Computed values

TPSS run on L12 Ni3Mn (space group Pm-3m) finished: average volume per atom = 11.0 Å³ per atom; vs lab value: volume 11.60 Å³/atom (diffraction)
PBEsol run on tetragonal InNaO (space group P4/mmm), (110) biaxial strain, ε = +1.5% finished: average volume per atom = 16.9 Å³ per atom
PBE run on CaAl2Si2 (space group P-3m1) finished: average volume per atom = 21.3 Å³ per atom; vs lab value: volume 21.11 Å³/atom (diffraction)
PBE run on cubic Sr2CrReO6 (space group Fm-3m), (001) biaxial strain, ε = +0.5% (remark: doubtful) finished: average volume per atom = 12.3 Å³ per atom
PBE run on rhombohedral CoPd (space group R-3m) finished: average volume per atom = 13.4 Å³ per atom
PET-MAD-S 1.6 (machine-learned potential) run on zircon-type ScPO4 (space group I41/amd), ε_[110] = -1.5%, uniaxial finished: average volume per atom = 10.5 Å³ per atom; vs lab value: unstrained ScPO4 (I41/amd): volume 10.43 Å³/atom (diffraction)
PBE+D3 run on A-type Lu2O3 (space group P-3m1) finished: average volume per atom = 12.9 Å³ per atom; vs lab value: Lu2O3 (I213): volume 14.02 Å³/atom (diffraction)
CHGNet 0.3.0 (machine-learned potential) run on TaN (space group P63mc), at 8 GPa (remark: doubtful: it relaxed to a cell whose proportions differ from the given one's by over 8%) finished: average volume per atom = 12.6 Å³ per atom; vs lab value: TaN (P6/mmm) at ambient pressure: volume 11.31 Å³/atom (diffraction)
PBEsol run on monoclinic RuNiSi2 (space group P21), ε_[001] = -1%, uniaxial finished: average volume per atom = 11.9 Å³ per atom
PBEsol run on hexagonal Ru4GeSi (space group P-6m2), at p = 6 GPa finished: average volume per atom = 13.1 Å³ per atom
PBE run on TaNbP2 (space group Imm2) finished: average volume per atom = 16.0 Å³ per atom
PBEsol run on rock-salt GeSe (space group Fm-3m) finished: average volume per atom = 21.5 Å³ per atom; vs lab value: GeSe (Pnma): volume 22.91 Å³/atom (diffraction)
vdW-DF-cx run on Sr2CaWO6 (space group Fm-3m), at 2 GPa finished: average volume per atom = 13.8 Å³ per atom; vs lab value: Sr2CaWO6 (P21/c) at ambient pressure: volume 13.84 Å³/atom (293 K, diffraction)
PET-MAD-S 1.6 (machine-learned potential) run on tetragonal HfNbCN (space group P4/mmm) finished: average volume per atom = 11.5 Å³ per atom
r2SCAN run on tetragonal PbSnO3 (space group P4mm) (remark: doubtful) finished: average volume per atom = 13.8 Å³ per atom; vs lab value: PbSnO3 (Fd-3m): volume 15.39 Å³/atom (diffraction)
LDA run on bct In finished: average volume per atom = 24.8 Å³ per atom; vs lab value: volume 26.14 Å³/atom (diffraction)
r2SCAN run on orthorhombic InGaSeTe (space group Fmmm), (001) biaxial strain, ε = +1.5% finished: average volume per atom = 29.3 Å³ per atom
PBEsol run on In6AlP4As3 (space group R3m), -0.5% uniaxial strain along [0001] finished: average volume per atom = 25.7 Å³ per atom
SevenNet-l3i5 (machine-learned potential) run on orthorhombic TaIr3O8 (space group Cmmm), ε_[001] = -2.25%, uniaxial finished: average volume per atom = 11.3 Å³ per atom
CHGNet 0.3.0 (machine-learned potential) run on trigonal Ag2PdAl (space group P3m1), at p = 2.5 GPa finished: average volume per atom = 16.2 Å³ per atom
MACE-MPA-0 (machine-learned potential) run on SnGe3Si2N8 (space group Pm) finished: average volume per atom = 12.6 Å³ per atom
PBEsol run on tetragonal SrCd2Ag (space group P4/mmm) finished: average volume per atom = 23.9 Å³ per atom
LDA run on tetragonal PbTi2SnO6 (space group P4/mmm) finished: average volume per atom = 11.7 Å³ per atom
PET-OMAD-S (machine-learned potential) run on YSc2InN4 (space group I4/mmm) finished: average volume per atom = 12.4 Å³ per atom